DFT results

Cu2ZnHfS4 (I-4) (+1% uniaxial strain parallel to [110]) was studied in PET-OMAD-S (machine-learned potential), where its average volume per atom equals 19.2 Å³/atom. ordered InAs0.75P0.25 (P-43m) (under biaxial strain of +2.4% in the (001) plane) was studied in PBE (remark: doubtful: differences from other cells or methods may come from unequal k-meshes, smearings or other settings), where its min. optical phonon freq. at Γ (imag. as negative) equals 52.14 1/cm. Within r2SCAN, trigonal K3NaSe2O8 (+1.5% uniaxial strain parallel to [1-100]) is found to have an average volume per atom of 15.9 Å³/atom. Measurements on unstrained K3NaSe2O8 (P-3m1) find a volume of 16.29 Å³/atom (diffraction). RuNiAl2 (P4/mmm) (shear strain of +1.5% between the [100] and [001] directions) was studied in TPSS, where its density of states within about 0.2 eV of the Fermi energy equals 0.344 states/eV per atom and its Fermi-surface average of vF equals 5.354 10⁵ m/s. Within PBE, tetragonal perovskite strontium zirconium trioxide is found to have a crystal density of 5.317 g/cm3, an average nearest-neighbor distance of 2.208 Å, an a of 5.809 Å, a c of 8.396 Å and a mean Zr-site bond distance (CN = 6) of 2.105 Å. Measurements on it find a density of 5.3 g/cm³ (tetragonal perovskite, 1173 K, theoretical density) and a = 5.85, c = 8.295 Å (tetragonal, high-temperature form, above 900 C). Al2TeSe (P-6m2) (+4.5% shear strain between [11-20] and [0001]) was studied in HSE06, where its calculated minimum vertical band gap equals 2.014 eV. Within PBEsol, ScIn2GaN4 (C2/m) (remark: doubtful) is found to have a hole eff. mass (directional harmonic avg.) of 0.669 m₀. Within rigid-ion Morse (force field), karrooite (magnesium dititanate) (Cmcm) (under biaxial strain of -2% in the (100) plane) is found to have an average volume per atom of 11.4 Å³/atom. When unstrained MgTi2O5 (Cmcm) is measured, the volume is 11.37 Å³/atom (diffraction). La2MnAlO6 (P4/mmm) (at 16 GPa) was studied in PBEsol, where its average volume per atom equals 10.2 Å³/atom. K2AgVS4 (Fddd) was studied in PBE, where its E_f equals -1.04 eV per atom. Within PBEsol, delafossite CuRhO2 is found to have an average volume per atom of 11.5 Å³/atom. When it is measured, the volume is 11.71 Å³/atom (diffraction). Cd3SSeTe (P3m1) was studied in r2SCAN, where its elastic modulus C33 equals 80.07 GPa, its elastic modulus C44 equals 12.71 GPa, its Poisson's ratio νH in the Hill approximation equals 0.359, its polycrystalline longitudinal elastic wave velocity vl equals 3.584 km s⁻¹, its polycrystalline transverse sound velocity equals 1.679 km s⁻¹ and its Debye temperature from elastic wave velocities equals 181.9 K. B2 AuMg was studied in MS2, where its average volume per atom equals 17.3 Å³/atom. Experiment gives AuMg (Pm-3m) a volume of 17.31 Å³/atom (diffraction). La2FeAlO6 (P4/mmm) was studied in PET-OMat-S (machine-learned potential), where its average volume per atom equals 11.2 Å³/atom. orthorhombic TiNiSi (Pnma) was studied in PET-MAD-S 1.6 (machine-learned potential), where its average volume per atom equals 13.0 Å³/atom. Measurements on it find a volume of 13.19 Å³/atom (diffraction). 2H-germanium was studied in PBEsol, where its average volume per atom equals 22.8 Å³/atom. Measurements on Ge (Fd-3m) find a volume of 22.63 Å³/atom (298 K, diffraction).